DFT results

According to PBEsol+D3(BJ), tetragonal CaCu4O4Sr in I-4m2 has a calculated energy band gap of 1.58 eV.

According to M06-HF, tetragonal AgIn2NaTe4 in I-42m (in the unit cell of AgCuIn2Te4) has a calculated energy band gap of 5.98 eV.

At the OFR2 level, rhombohedral AuNbPd2 in R-3m (in the unit cell of VPd2Au) shows a calculated energy band gap of 0.00 eV.

At the DFT-HSE06 level, monoclinic B3Ba5FO9 in Cm shows a calculated energy band gap of 5.22 eV. In the lab, B3Ba5FO9 (orthorhombic, Sr5(BO3)3F type, Pnma) shows an optical gap of 5.42 eV (single crystal, 80 K, optical absorption).